Simulation summary

Calculations on silicon diselenide (space group P-3m1) with rVV10 yield a volume of 22.3 Å³ per atom. Measurements on SiSe2 (Ibam) find a volume of 28.28 Å³/atom (diffraction).
With DFT (PBEsol), we obtain for Hf4AgSnN2 (space group P-6m2) a volume of 16.0 Å³ per atom.
Calculations on Sc2FeRu (space group P4/mmm) with MACE-MPA-0 (machine-learned potential) yield a volume of 16.2 Å³ per atom.
With r2SCAN+D3(BJ)-ATM, we obtain for ZnVO3 (space group Cmcm) a volume of 13.8 Å³ per atom.
Calculations on Ge2BiSbS5 (space group R3m) with r2SCAN+rVV10 yield a volume of 23.4 Å³ per atom.
With PET-MAD-S 1.6 (machine-learned potential), we obtain for PbCdSe2 (space group R-3m) (under uniaxial strain of +2% in the [0001] direction) a volume of 26.2 Å³ per atom.
With SevenNet-0 (machine-learned potential), we obtain for GdNi4In (space group F-43m) a volume of 14.7 Å³ per atom.
Calculations on AuNiAgIn (space group F222) with r2SCAN meta-GGA yield a volume of 16.4 Å³ per atom.